Simulation summary

| Formula | Symmetry | Functional | Result | observed |
|---|---|---|---|---|
| tantalum oxide (TaO2) | I41/a, #88 | HSE06 | theoretical min. direct gap 1.58 eV; theoretical band gap with SOC 1.31 eV | TaO2 (P42/mnm): band gap 0.3 eV (film, spectroscopic ellipsometry) |
| barium lutetium gallium selenide (Ba2LuGaSe5) | Cmc21, #36 | r2SCAN | theoretical min. direct gap 1.51 eV; theoretical band gap with SOC 1.38 eV | - |
| Mg3Cr2O8 | Cmce | r2SCAN+U | theoretical min. direct gap 0.46 eV | - |
| alpha-NaFeO2 | R-3m, #166 | PBE0 | theoretical min. direct gap 4.43 eV; density 4.35 g/cm3; E_compound − E_competing phases 47 meV atom⁻¹ | NaFeO2 (phase not stated): density 4.05 g/cm³ |
| α-NaAlO2 | - | r2SCAN | theoretical min. direct gap 5.91 eV | - |
| potassium zinc phosphide (KZnP) | P63/mmc, #194 | HSE06 | theoretical min. direct gap 1.68 eV | - |
| thallium gallium oxide (Tl3Ga5O12) | Ia-3d, #230 | HSE06 | theoretical min. direct gap 2.05 eV; theoretical band gap with SOC 2.01 eV | - |
| Cu2SiS3 | Cmc21 | HSE06 | theoretical min. direct gap 2.65 eV | Cu2SiS3 (Cc): band gap 2.56 eV (powder) |
| LiScHf4Zr15O39 | P1, #1 | HSE06 | theoretical min. direct gap 2.21 eV | - |
| SnGe9 | P2/c | HSE06 | theoretical min. direct gap 0.52 eV; theoretical band gap with SOC 0.38 eV | Ge0.9Sn0.1 (alloy, Fd-3m): smallest direct gap 0.53 eV (film, 59 nm, 82 K, photovoltage spectroscopy) |
| radium tin oxide (RaSnO3) | P63/mmc, #194 | HSE06 | theoretical min. direct gap 3.33 eV; theoretical band gap with SOC 3.26 eV | - |
| bismuth tungsten oxide (Bi2WO6) | Aea2, #41 | HSE06 | theoretical min. direct gap 3.55 eV; theoretical band gap with SOC 3.52 eV; density 9.11 g/cm3; E_compound − E_competing phases -37 meV atom⁻¹ | Bi2WO6 (Pca21): density 9.5 g/cm³ |